DFT results

1. Mg₄IrCu (#97): HSE06 cell volume per atom 18.2 A^3/atom
2. ZnO (#216), -2.4% axial strain in the [001] direction: HSE06 cell volume per atom 11.9 A^3/atom; vs experiment: unstrained ZnO (P63mc): volume 11.90 Å³/atom (293 K, diffraction)
3. Zr₂MnB₄ (#71): PBEsol cell volume per atom 10.7 A^3/atom
4. hcp Fe: HSE06 cell volume per atom 9.6 A^3/atom; vs experiment: Fe (Im-3m): volume 11.64 Å³/atom (10 K, diffraction)
5. ordered GaAs₀.₈Sb₀.₂ (#160), under 1.5 GPa pressure: HSE06 cell volume per atom 23.6 A^3/atom
6. Lu₂InS (#166): r2SCAN+rVV10 cell volume per atom 22.7 A^3/atom
7. ScAlN2 (Pmmn): BLYP cell volume per atom 10.3 A^3/atom
8. Zr₃PdPt₂Zn₃In₃ (#44), under 20 GPa pressure: r2SCAN cell volume per atom 15.9 A^3/atom
9. Mg₃TiAg₄ (#123): SOGGA cell volume per atom 17.3 A^3/atom
10. ordered Hg₀.₂₅Zn₀.₇₅Se₀.₅Te₀.₅ (#156): N12 cell volume per atom 27.0 A^3/atom
11. WRuN (#12): r2SCAN cell volume per atom 11.5 A^3/atom
12. CdCN2 (R-3m): r2SCAN cell volume per atom 13.3 A^3/atom; vs experiment: volume 13.10 Å³/atom (diffraction)
13. Nb2Mn (I4/mcm): r2SCAN+rVV10 cell volume per atom 16.2 A^3/atom
14. CdGaSn₂ (#123): PET-MAD-S 1.6 (machine-learned potential) cell volume per atom 23.7 A^3/atom
15. B₃N₂P (#44), -1.5% (100) biaxial strain: SCAN+rVV10 cell volume per atom 7.5 A^3/atom
16. CaInGeH (P3m1): SevenNet-0 (machine-learned potential) cell volume per atom 20.3 A^3/atom
17. ordered Ge₀.₁₂₅Si₀.₈₇₅ (#115): PBEsol cell volume per atom 20.4 A^3/atom
18. S (C2221), +1.5% biaxial strain in the (001) plane: LDA cell volume per atom 22.3 A^3/atom; vs experiment: unstrained S (Fddd): volume 25.76 Å³/atom (298 K, diffraction)
19. Ca₃AlGa₂Si₂NbO₁₄ (#5): r2SCAN cell volume per atom 12.2 A^3/atom
20. HfTaNbC2 (Imm2), +1% biaxial strain in the (001) plane: r2SCAN cell volume per atom 14.0 A^3/atom
21. LaScNi₂Sn₂ (#164), under 2 GPa pressure: PET-OMAD-S (machine-learned potential) cell volume per atom 19.9 A^3/atom
22. Zn₃SnS₄ (#121): HSE06 cell volume per atom 22.9 A^3/atom
23. HfWSi (#46): r2SCAN cell volume per atom 16.2 A^3/atom
24. ordered In₀.₈₇₅Al₀.₁₂₅Sb (#216): PET-MAD-S 1.6+D3(BJ) (machine-learned potential) cell volume per atom 33.7 A^3/atom